Simulation summary

With DFT-r2SCAN, we obtain for PtNiSi2 (#26) (under 15 GPa) a density of states within about 0.2 eV of the Fermi level of 0.198 states/eV per atom. With DFT-PBEsol, we obtain for CoNiCu2 (#156) (biaxially strained by -1.6% in the (0001) plane) a density of states within about 0.2 eV of the Fermi level of 0.651 states/eV per atom, a spin polarisation near the Fermi level of -34.24 %, a largest spin moment on one atom of 1.633 μB, an energy relative to the unstrained cell of 8.369 meV/atom and a mean in-plane stress, positive in tension of -7.326 GPa. With DFT-PBE, we obtain for L12 Ni3Fe (Pm-3m) a density of states within about 0.2 eV of the Fermi level of 0.710 states/eV per atom, a spin polarisation near the Fermi level of -57.89 % and a largest spin moment on one atom of 2.840 μB. When it is measured, the ordered moment is 2.75 μB (for Fe, neutron diffraction). Calculations on Mg5Au (R32) with PW91 yield a density of states within about 0.2 eV of the Fermi level of 0.314 states/eV per atom. With LDA (VWN), we obtain for L10 PtFe (P4/mmm) a density of states within about 0.2 eV of the Fermi level of 0.679 states/eV per atom, a mean Fermi velocity of 4.903 10⁵ m/s, a spin polarisation near the Fermi level of -31.00 % and a largest spin moment on one atom of 2.788 μB. When PtFe (P4/mmm) is measured, the ordered moment is 2.8 μB (for Fe, by neutron diffraction, on a bulk sample). With DFT-PBEsol, we obtain for HfTi2Nb2N5 (#166) a density of states within about 0.2 eV of the Fermi level of 0.351 states/eV per atom. With DFT-PBEsol, we obtain for HfNbCN (R3m) a density of states within about 0.2 eV of the Fermi level of 0.310 states/eV per atom. Calculations on Cs2PbCuBr6 (Fm-3m) with DFT-r2SCAN (remark: doubtful) yield a density of states within about 0.2 eV of the Fermi level of 0.223 states/eV per atom. With LAK, we obtain for Ca2BiTaO6 (#123) (remark: doubtful) a density of states within about 0.2 eV of the Fermi level of 0.096 states/eV per atom. Calculations on La5N4P (#12) with PBE+D3 yield a density of states within about 0.2 eV of the Fermi level of 0.105 states/eV per atom. Calculations on CoAgTe4 (#10) (+1.5% biaxial strain parallel to (001), zero out-of-plane strain) with rev-vdW-DF2 yield a density of states within about 0.2 eV of the Fermi level of 0.555 states/eV per atom, an energy relative to the unstrained cell of 3.773 meV/atom and a mean in-plane stress, positive in tension of 1.570 GPa. Calculations on Be2Si (#225) with DFT-r2SCAN yield a density of states within about 0.2 eV of the Fermi level of 0.122 states/eV per atom. With DFT-r2SCAN, we obtain for an atomically thin sheet of MoReS4 (biaxially strained in plane by -1.6%) (remark: doubtful: the average over energy may be far from the value at the Fermi level itself, and can even change the other way) a density of states within about 0.2 eV of the Fermi level of 0.469 states/eV per atom. With DFT-r2SCAN, we obtain for Nb2CrB2 (#127) a density of states within about 0.2 eV of the Fermi level of 0.325 states/eV per atom. With DFT-r2SCAN, we obtain for an atomically thin sheet of NbSe2 a density of states within about 0.2 eV of the Fermi level of 0.896 states/eV per atom. Calculations on CsCl-type AuZn with DFT-PBE yield a density of states within about 0.2 eV of the Fermi level of 0.238 states/eV per atom and a mean Fermi velocity of 14.85 10⁵ m/s. Calculations on KHg (P-1) (-1.5% biaxial strain in the (001) plane) with DFT-PBEsol yield a density of states within about 0.2 eV of the Fermi level of 0.450 states/eV per atom, an energy relative to the unstrained cell of 1.029 meV/atom and a mean in-plane stress, positive in tension of -0.312 GPa. With revPBE, we obtain for TiNbGe2Si2 (C2) a density of states within about 0.2 eV of the Fermi level of 0.278 states/eV per atom. Calculations on ThSb2 (#129) (+1.5% biaxial strain parallel to (110), zero out-of-plane strain) with DFT-r2SCAN yield a density of states within about 0.2 eV of the Fermi level of 0.374 states/eV per atom, an energy relative to the unstrained cell of 7.664 meV/atom and a mean in-plane stress, positive in tension of 2.609 GPa. Calculations on AgCuS (P4/nmm) (at 8 GPa) with DFT (LDA) (remark: doubtful) yield a density of states within about 0.2 eV of the Fermi level of 0.075 states/eV per atom. Calculations on bcc Mg with DFT-PBE yield a density of states within about 0.2 eV of the Fermi level of 0.380 states/eV per atom, an elastic constant C11 of 28.11 GPa, an elastic constant C12 of 35.92 GPa and an elastic constant C44 of 24.73 GPa. With rev-vdW-DF2, we obtain for Fe2PI (#156) (constrained to the Mn2PI lattice) a density of states within about 0.2 eV of the Fermi level of 1.180 states/eV per atom, a mean Fermi velocity of 1.277 10⁵ m/s, a spin polarisation near the Fermi level of -31.27 % and a largest spin moment on one atom of 2.714 μB. Calculations on Li2LaSn (#225) with RPBE+D3 yield a density of states within about 0.2 eV of the Fermi level of 0.360 states/eV per atom and a mean Fermi velocity of 6.267 10⁵ m/s. Calculations on TiB (#62) with DFT-PBE yield a density of states within about 0.2 eV of the Fermi level of 0.512 states/eV per atom.